First-principles data

formula, symmetry, case, lab value, theory, remark, calculated band gap E_g [eV]
cubic perovskite lead hafnium oxide, -, -, "PbHfO3 (perovskite, Pbam): band gap 3.4 eV (optical measurement)", LDA, -, 2.4
ordered In0.5Ga0.5S, -, "two-dimensional crystal, in-plane uniaxial ε = +3%, ⊥ shortest lattice translation, other dimensions kept constant", -, PBE0@PBE, -, 3.2
PbHfS3, Pnma, under uniaxial strain of -1.5% in the [010] direction, -, HSE06@PBE, -, 2.4
α-PbO2-type titanium(IV) oxide, -, ε_biax = -1% in the (100) plane, "TiO2 (Pbcn): band gap 3.18 eV (powder, nanostructure, valence-loss EELS and UV-VIS diffuse reflectance)", LDA, -, 2.6
tetradymite-type Sb2SeTe2, R-3m, -, "band gap 0.34 eV (296 K, optical transmission)", B3LYP, "doubtful: the step to a band edge, which was taken from another method's bands, may not hold here", 0.0
wurtzite magnesium monoxide, -, ε_biax = +2% in the (11-20) plane, "unstrained MgO (magnesia, Fm-3m): band gap 7.8 eV", GW (G0W0 from PBE), -, 5.6
demicheleite-(Cl) (bismuth thiochloride), -, -, band gap 1.89 eV (experimental value quoted from Springer Materials), PBE+D3(BJ), -, 1.8
KCuMoN2, P-4m2, "-1.5% strain along [100], no Poisson relaxation", -, vdW-DF2, -, 0.0
ordered ZnSe0.5S0.5, P3m1, "+2% strain along [11-20], no Poisson relaxation", -, PBEsol, -, 1.3
M-type lutetium orthotantalate, C2/c, ε_biax = -1.5% in the (010) plane, -, HSE06@PBE, -, 5.9
Ca6ZnCoTi2O12, R32, -, -, PBEsol, -, 0.0
ordered Ge0.75Si0.25, Cm, shear strain of +6.75% between the [001] and [010] directions, -, rVV10, -, 0.0
ordered Ga0.5Al0.5Sb0.25P0.25As0.5, Aem2, ε_biax = -1.5% in the (010) plane, -, HSE06, -, 1.3
AgInI2, -, "two-dimensional crystal, -1.6% uniaxial strain along the shortest lattice vector", -, LAK, -, 2.5
SrMgPt6O8, Pm-3, -, -, LDA (VWN), -, 0.0
O3I, -, two-dimensional crystal, -, r2SCAN, -, 2.4
Cd4HgSSe4, R3m, at 4 GPa, -, PBE, -, 0.4
calcium disilicide (CaSi2), P4_132, -, "CaSi2 (Cc type, tetragonal): band gap 0 eV (a metal, no gap)", HSEsol, "doubtful: the step to a band edge, which was taken from another method's bands, may not hold here", 0.0
VOF, R-3m, -, -, PBEsol, -, 0.8
TaCrN2, P-6, -, -, r2SCAN+rVV10, -, 0.0
gallium monoarsenide (GaAs), -, -, band gap 1.43 eV (bulk), PW91, -, 0.4
K3BaSe2Br, P4/mmm, -, -, SCAN, -, 1.2
ordered Sn0.125Ge0.125Si0.75, R3m, P = 3 GPa, -, r2SCAN, -, 0.4
SnS, -, sheet, -, HSE06@PBE, -, 2.0